Simulation summary

GaAl2As3 in I-4m2, +1% biaxial strain in the (001) plane | PBE | volume: 23.9 Å³ per atom
Pb2TiTaO6 (lead titanium tantalum oxide) in P4/mmm | PBEsol | volume: 12.7 Å³ per atom
TaWMo4P6 (tantalum tungsten molybdenum phosphide) in Pmm2, under biaxial strain of -0.8% in the (010) plane | PET-MAD-S 1.6 (machine-learned potential) | volume: 14.5 Å³ per atom
HgCd4S3Se2 in R3m | MACE-MPA-0 (machine-learned potential) | volume: 28.0 Å³ per atom
GeSi2O6 in C2 | PBE | volume: 13.7 Å³ per atom
Ge4SSe3 in Pm | rev-vdW-DF2 | volume: 22.8 Å³ per atom
PbCdSeTe in R3m | PBEsol | volume: 27.4 Å³ per atom
Ba2ZrTiO6 (barium zirconium titanium oxide) in Pmm2 | PBE | volume: 14.4 Å³ per atom
TaNb2C3 (tantalum niobium carbide) in P-6m2 | PET-OMat-S (machine-learned potential) | volume: 11.7 Å³ per atom
manganese sulfide in Fm-3m | PBEsol (remark: not the ground state) | volume: 15.2 Å³ per atom [experimental value: volume = 17.82 Å³/atom (diffraction)]
cadmium diphosphide in I4_122 | r2SCAN | volume: 22.4 Å³ per atom [experimental value: CdP2 (Pna21): volume = 23.07 Å³/atom (diffraction)]
B2 ScAl in Pm-3m | PBEsol+U | volume: 18.7 Å³ per atom
BiSb3Se3Te3 in R3m | rev-vdW-DF2 | volume: 30.3 Å³ per atom
TiNbAl6 intermetallic in P4/mmm | PET-OMat-S (machine-learned potential) | volume: 15.9 Å³ per atom
Cs2NaYCl6 in Fm-3m | PBE | volume: 32.4 Å³ per atom [experimental value: volume = 30.97 Å³/atom (diffraction)]
HfZrN2 in C2/m | CHGNet 0.3.0 (machine-learned potential) | volume: 11.9 Å³ per atom
In2MnSnTe4 in I-42m, +0.8% biaxial strain in the (001) plane | PBEsol | volume: 29.4 Å³ per atom
BaSrZrTiO6 in Pmmm | MACE-MPA-0 (machine-learned potential) | volume: 13.9 Å³ per atom
vanadium pentoxide in I4/mmm | PBE | volume: 15.7 Å³ per atom [experimental value: V2O5 (Pmmn): volume = 12.65 Å³/atom (diffraction)]
cubic Laves phase HfZn2 | PBE | volume: 16.3 Å³ per atom [experimental value: volume = 16.34 Å³/atom (diffraction)]
Pb3Ge13 (lead germanide) in P3m1, under an applied pressure of 2 GPa | PET-OMat-S (machine-learned potential) | volume: 26.3 Å³ per atom
HgZn3Te4 in P3m1, +1.5% biaxial strain in the (11-20) plane | PET-MAD-S 1.6 (machine-learned potential) | volume: 30.8 Å³ per atom
Sr3CoIrO6 (strontium cobalt iridium oxide) in R-3c | CHGNet 0.3.0 (machine-learned potential) | volume: 13.9 Å³ per atom
CuPt-ordered InAlP2 | PBEsol | volume: 22.8 Å³ per atom